DFT results

| Compound | Symmetry | expt. | Method | Volume [Å³ per atom] |
|---|---|---|---|---|
| LiCl | P63mc, hexagonal | LiCl (Fm-3m): volume 17.00 Å³/atom (diffraction) | DFT-PBEsol | 20 |